MnSe (P63/mmc, hexagonal), +1% biaxial strain in the (10-10) plane by MACE-MPA-0 (machine-learned potential) → strain energy 1.175 meV per atom, mean in-plane stress (negative in compression) 0.931 GPa
SnPbO3 (Amm2), -2.4% biaxial strain in the (001) plane by GLLB-SC → calculated minimum direct band gap 4.770 eV; vs experimental value: unstrained SnPbO3 (Fd-3m): band gap 2.8 eV (powder, UV-vis diffuse reflectance)